Simulation summary

DFT (r2SCAN) gives neutral V_Cu (next to 8 Al and 3 Ru) in RuCoCu₂Al₆ (space group #156) (40-atom cell) an average nearest-neighbor outward relaxation at the defect site of 0.009 Å and a maximum host-atom displacement of 0.078 Å.

DFT (PBEsol) predicts that Mg₄Hf₄Cu₃AgIn₄ (space group #215) has a V/N of 18.6 A^3/atom.

hybrid DFT (HSE06) predicts that the (110) surface plane of Pd₂Au₂Cu (space group #12) (3.5 Å film) has a WF of 4.40 eV.

DFT (r2SCAN) predicts that TaW₂MoN₄ (space group #187) has a cell parameter a of 2.859 Å and a c-axis lattice parameter of 11.55 Å.

DFT (PBEsol) gives Sr₄Au₆AlGa (space group #42) a V/N of 24.5 A^3/atom.

AM05 predicts that Ga_Ge (site 2 of 3) in ZrMn₆Ge₆ (space group #191) (16.7% Ga) has a DOS near EF (about ±0.4 eV) of 0.646 states/eV per atom, a spin polarisation near the Fermi level of 23.97 %, a total spin moment ms of the cell of 11.38 μB and a largest atomic spin magnetic moment of 1.977 μB.

vdW-DF gives A15 V₃Ir (space group #223) a DOS near EF (about ±0.4 eV) of 0.828 states/eV per atom.

DFT (r2SCAN) gives the (010) surface plane of Y₃Ir (space group #62) (4.6 Å film) a γ_surf of 0.92 J m⁻².

hybrid DFT (HSE06) predicts that InAu₂Sb (space group #187) has a calculated band gap Eg of 0.00 eV.

r2SCAN+D4 predicts that AlSiS₃ (space group #162) has a low-frequency dielectric constant of 10.5.

DFT (PBEsol) gives MgBe₂Se₃ (space group #9) a modulus of rigidity (Hill average) of 32.61 GPa, a modulus of elasticity (Hill average) of 84.03 GPa and a Poisson's ratio νH in the Hill approximation of 0.288.

DFT (PBEsol) gives In₃AlGaSbAs₄ (space group #8) a formation energy of -0.21 eV/atom.

r2SCAN+rVV10 predicts that neutral Hᵢ in Rb₂NaScBr₆ (space group #87) (30-atom cell) has a total spin moment ms of the cell of 1 μB and a largest atomic spin magnetic moment of 0.736 μB.

DFT (PBEsol) predicts that Zr₂SbO₂ (space group #69) (remark: doubtful: it relaxed to a cell whose proportions differ from the given one's by over 8%) has a V/N of 15.3 A^3/atom.

r2SCAN+D3(BJ) predicts that neutral Nᵢ in TiTe (space group #129) (32-atom cell) has a maximum host-atom displacement of 0.212 Å.

BLYP predicts that neutral V_Cu in AgCu₂ (space group #139) (27-atom cell, Cu-rich) (remark: doubtful: it includes the strain energy of another functional's geometry) has a defect formation enthalpy ΔHf of 0.21 eV.

DFT (r2SCAN) gives Nb₅Al (space group #65) a cell parameter a of 4.502 Å, a b lattice parameter of 13.68 Å, a c-axis lattice parameter of 3.438 Å, a ρ_calc of 7.708 g/cc, a mean nearest-neighbour (NN) spacing of 2.809 Å and a minimum interatomic distance of 2.783 Å.

hybrid DFT (HSE06) predicts that GdCrO₄ (space group #141) has a total magnetic moment per atom of 1.33 Bohr magnetons per atom. Experiment gives it a saturation moment per atom of 1.312 μB (powder, 4 K, SQUID magnetometry at 9 T).

HISS+SOC predicts that the (110) surface plane of BaTiV₂O₈ (space group #12) (4.7 Å film) has a calculated band gap Eg of 4.87 eV.

DFT (r2SCAN) predicts that the (11-20) surface of InAl2NAs2 (space group P3m1) (5.8 Å film) has a mean nearest-neighbour (NN) spacing of 2.171 Å, a distance between the top and bottom atomic planes of the slab of 4.566 Å and a minimum interatomic distance of 1.784 Å.

r2SCAN+rVV10 gives a neutral V vacancy in Na2NiVF7 (space group Imma) (44-atom cell) (remark: not the ground state; doubtful) a calculated largest eigenvalue gap in the neighborhood of the Fermi level of 0.568 eV.

DFT (LDA) gives the (112̄0) surface plane of CaIrGaAl (space group #160) (4.3 Å film) a WF of 3.27 eV.

DFT (PBEsol) predicts that Te_Cl in CN₅H₄Cl (space group #9) (1 in 4) has a substitutional energy of 3.29 eV.

r2SCAN+SOC gives Cd3Zn3S4Se2 (space group C2) (remark: doubtful: it includes the strain energy of another functional's geometry) a formation energy of -0.85 eV/atom.

DFT (PBEsol) gives Mg₂ZnCdS₄ (space group #8) a direction-averaged hole mass mh (harmonic mean) of 0.544 m_e, a modulus of rigidity (Hill average) of 20.57 GPa, a modulus of elasticity (Hill average) of 55.66 GPa, a maximum zone-centre phonon frequency ω_max of the modelled cell of 356.6 1/cm, a mixing enthalpy with respect to P1 MgZnS₂ and P1 MgCdS₂ of 7.111 meV/atom and a Poisson's ratio νH in the Hill approximation of 0.353.

DFT (PBEsol) gives neutral V_Sn (site 1 of 3) in Sr₂AuCu₃Sn₄ (space group #115) (30-atom cell) a DOS near EF (about ±0.4 eV) of 0.422 states/eV per atom.

r2SCAN+D3(BJ) gives Al substituting for Mg (next to 12 Mg) in Mg14CuBi (space group P-6m2) (2.38% Al) a DOS near EF (about ±0.4 eV) of 0.339 states/eV per atom.

r2SCAN+rVV10 predicts that Hg2CuTi-type Mn₂CoGe has a DOS near EF (about ±0.4 eV) of 0.938 states/eV per atom, a spin polarisation near the Fermi level of -46.93 % and a largest atomic spin magnetic moment of 3.039 μB.

hybrid DFT (HSE06) gives Cd substituting for Hg in Ag2HgGeSe2Te2 (space group C2) (1 in 4) a substitutional energy of -0.74 eV.

DFT (LDA) predicts that a (101̄0)-oriented slab of TiCr₂ (about 8 Å thick) has a DOS near EF (about ±0.2 eV) of 1.155 states/eV per atom.

hybrid DFT (HSE06) gives RhPSe (space group #198) a formation energy of -0.88 eV/atom.

LAK gives Hf₄Ir₃RhAs₄ (space group #215) a V/N of 19.1 A^3/atom.